rhombohedral KYTe₂ (R3̄m, no. 166) by PET-OMAD-S (machine-learned potential) → Hill-averaged shear modulus GH 17.87 GPa, aggregate Young's modulus Y (VRH) 44.48 GPa, maximum phonon frequency at Γ (simulation cell) 182.6 cm^-1, polycrystalline Poisson's ratio ν (Hill average) 0.244, isotropic aggregate VP 3.369 km/s, transverse wave speed cT in a polycrystalline solid 1.959 km/s
monoclinic ZrSn₂S₂Se₄ (C2/m, no. 12), at 1 gigapascals by rVV10 (remark: without LO-TO splitting) → top zone-centre optical mode 284 cm^-1
tetragonal Ta₂Ge (I4/mmm, no. 139) by r²SCAN → cell volume per atom 17.0 Å^3/atom
rhombohedral calcium titanium oxide (R3c, no. 161) by evGW@r²SCAN → computed bandgap 5.52 eV; vs measured: CaTiO3 (orthorhombic perovskite, Pnma): band gap 3.5 eV
rhombohedral Zn₅Se₃Te₂ (R3m, no. 160) by HSE → cell volume per atom 25.5 Å^3/atom
tetragonal Ti₅VAu₂ (P4̄m2, no. 115) by DFT-LDA → computed bandgap 0.00 eV
Li2H4O2BrI (Pmm2) by r²SCAN → lowest zone-center optical phonon frequency (negative if imaginary) 35.42 cm^-1, average high-frequency dielectric constant 2.981, polarization-averaged long-wavelength refractive index 1.727
monoclinic Pb₄ZnCuO₆ (C2/m, no. 12), using the Ba₄ZnCuO₆ cell parameters by HSE → computed bandgap 1.20 eV